{"formula": "MgCd2S3", "sg": "No. 186", "case": "at 4.5 GPa", "xc": "GGA-PBE", "atomic volume [Å³/atom]": 23.4}
{"formula": "InAlN2", "sg": "No. 156", "case": "+1% uniaxial strain along [0001], other dimensions held", "xc": "GGA-PBEsol", "remark": "without LO-TO splitting", "highest Γ-point phonon frequency [cm-1]": 693}
{"formula": "Ge2Ga2Te5", "sg": "No. 164", "case": "-2.4% biaxial strain in the (0001) plane", "xc": "rev-vdW-DF2", "cell parameter a [Å]": 4.023, "cell parameter along the c axis [Å]": 17.02, "crystal density [g cm⁻³]": 6.422, "mean nearest-neighbour distance [Å]": 2.815, "distance from tellurium to the closest atom in its first coordination shell [Å]": 2.717, "maximum first-shell Te–neighbour separation r_max [Å]": 3.071}
{"formula": "Hf5CN4", "sg": "No. 166", "case": "+3% biaxial strain in the (0001) plane", "xc": "PET-OMAD-S (machine-learned potential)", "strain energy per atom [meV atom⁻¹]": 27.76, "mean in-plane stress σ∥ (positive = tensile) [GPa]": 12.25}
{"formula": "InAlPSb", "sg": "P3m1", "xc": "PBE+D3(BJ)", "calculated band gap [eV]": 0.15}
{"formula": "TaRuIrCo", "sg": "No. 47", "case": "-1.6% uniaxial strain along [100]", "xc": "MS2", "DOS within ~0.2 eV of EF [states/eV per atom]": 0.744, "mean magnitude of the group velocity on the Fermi surface [10⁵ m/s]": 3.982}
{"formula": "WMoTe4", "case": "freestanding sheet, +1.6% biaxial strain in its plane", "xc": "GGA-PBE", "strain energy per atom [meV atom⁻¹]": 5.781, "average in-plane stress (tensile positive) [N/m]": 1.560}
{"formula": "LaYAl2O6", "sg": "No. 164", "xc": "WC", "remark": "doubtful: it includes the strain energy of another functional's geometry", "formation enthalpy [eV/atom]": -3.27}
{"formula": "CdFeC2O6", "sg": "No. 148", "case": "on the lattice of CaCdC2O6", "xc": "GGA-PBEsol", "mean nearest-neighbour distance [Å]": 1.505, "Fe-site bond length averaged over the 6 nearest neighbours [Å]": 2.217}
{"formula": "TaNbC2", "sg": "No. 187", "case": "+1% uniaxial strain along [11-20]", "xc": "GGA-PBE", "DOS within ~0.2 eV of EF [states/eV per atom]": 0.447, "mean magnitude of the group velocity on the Fermi surface [10⁵ m/s]": 5.933, "uniaxial stress (+ tensile, − compressive) [GPa]": -0.158}
{"formula": "wurtzite gallium nitride", "case": "at 4 GPa", "xc": "GGA-PBEsol", "atomic volume [Å³/atom]": 11.1, "experimental value": "GaN (P63mc) at ambient pressure: volume 11.52 Å³/atom (diffraction)"}
{"formula": "ABW-type CsFeSiO4", "xc": "PBE+U", "cell parameter a [Å]": 9.342, "b-axis length [Å]": 9.731, "cell parameter along the c axis [Å]": 5.595}
{"formula": "manganese tetraboride (MnB4)", "sg": "No. 71", "case": "spins ferromagnetic", "xc": "LDA", "DOS within ~0.4 eV of EF [states/eV per atom]": 0.226, "spin polarization around the Fermi energy [%]": -1.39, "maximum site-projected spin moment [Bohr magnetons]": 0.498}
{"formula": "FeNiB", "sg": "No. 46", "case": "-2.4% uniaxial strain along [010]", "xc": "GGA-PBEsol", "atomic volume [Å³/atom]": 8.5}
{"formula": "Ti2PbCN2", "sg": "No. 156", "xc": "optB88-vdW", "calculated band gap [eV]": 0.00}
{"formula": "Sr3Ca3Au2ZnHg", "sg": "Amm2", "case": "+2.4% biaxial strain in the (001) plane", "xc": "GGA-PBEsol", "cell parameter a [Å]": 4.450, "b-axis length [Å]": 12.04, "cell parameter along the c axis [Å]": 11.47, "crystal density [g cm⁻³]": 5.640, "mean nearest-neighbour distance [Å]": 3.137, "distance from gold to the closest atom in its first coordination shell [Å]": 3.044}
{"formula": "IrPtCuAl3", "sg": "P4mm", "xc": "MACE-MPA-0 (machine-learned potential)", "remark": "without LO-TO splitting", "highest Γ-point phonon frequency [cm-1]": 345}
{"formula": "Hf3ZrO8", "sg": "No. 115", "xc": "GGA-PBEsol", "atomic volume [Å³/atom]": 10.9}
{"formula": "niobium phosphide (NbP)", "sg": "No. 187", "case": "-2.25% biaxial strain in the (10-10) plane, other dimensions held", "xc": "r²SCAN", "remark": "without LO-TO splitting", "highest Γ-point phonon frequency [cm-1]": 395, "experimental value": "unstrained NbP (non-centrosymmetric body-centred tetragonal (NbAs type), I41md): highest zone-centre phonon 389.2 cm⁻¹ (single crystal, 300 K, polarized micro-Raman)"}
{"formula": "YHf2Zr", "sg": "No. 187", "xc": "GGA-PBE", "calculated band gap [eV]": 0.00}
{"formula": "Si5GeP8", "sg": "Pm", "xc": "GGA-PBE", "atomic volume [Å³/atom]": 20.7}
{"formula": "Ta2O5", "sg": "Cmmm", "case": "+1% biaxial strain in the (100) plane", "xc": "GGA-PBEsol", "cell parameter a [Å]": 3.819, "b-axis length [Å]": 13.15, "cell parameter along the c axis [Å]": 3.905, "crystal density [g cm⁻³]": 7.486, "mean nearest-neighbour distance [Å]": 1.943, "distance from tantalum to the closest atom in its first coordination shell [Å]": 1.910, "experimental value": "unstrained Ta2O5 (rhombic): density 8.2 g/cm³"}
{"formula": "rock-salt yttrium nitride", "sg": "No. 225", "case": "-0.8% uniaxial strain along [110]", "xc": "PET-OMat-S+D3(BJ) (machine-learned potential)", "strain energy per atom [meV atom⁻¹]": 0.897, "uniaxial stress (+ tensile, − compressive) [GPa]": -2.454}
{"formula": "In3Sn", "sg": "I4/mmm", "xc": "r²SCAN", "DOS within ~0.2 eV of EF [states/eV per atom]": 0.417, "mean magnitude of the group velocity on the Fermi surface [10⁵ m/s]": 12.40}
{"formula": "SnSSe", "case": "sheet", "xc": "WC", "electron affinity (EA) [eV]": 5.29}
{"formula": "BaPr2CoS5", "sg": "I4/mcm", "xc": "GGA-PBE", "cell parameter a [Å]": 7.915, "cell parameter along the c axis [Å]": 13.51, "experimental value": "a = 7.847, c = 13.579 Å (diffraction)"}
{"formula": "Bi2RuFeO6", "sg": "R3", "xc": "MACE-MPA-0 (machine-learned potential)", "remark": "doubtful: the cell's symmetry or starting geometry may have kept it from a lower structure", "lowest optical-branch frequency at the BZ center (negative for an imaginary mode) [cm-1]": 75.12}
{"formula": "SnGeSe2", "sg": "R-3m", "case": "-2.4% biaxial strain in the (0001) plane", "xc": "LDA", "strain energy per atom [meV atom⁻¹]": 8.775, "mean in-plane stress σ∥ (positive = tensile) [GPa]": -2.527}
{"formula": "Pt2SSe3", "sg": "No. 164", "case": "P-3m1 order with 25% unlike pairs", "xc": "PBE+D3(BJ)", "calculated band gap [eV]": 0.00}
{"formula": "HgZnSSe", "sg": "P3m1", "xc": "PET-MAD-S 1.6 (machine-learned potential)", "remark": "without LO-TO splitting", "highest Γ-point phonon frequency [cm-1]": 306}
{"formula": "Ag2Cu2PI", "sg": "No. 99", "xc": "GGA-PBEsol", "DOS within ~0.2 eV of EF [states/eV per atom]": 0.127}
{"formula": "SnSi3C4", "sg": "No. 156", "case": "+1.5% biaxial strain in the (0001) plane", "xc": "RPBE+D3(BJ)", "calculated lowest direct band-gap energy E_dir [eV]": 2.840}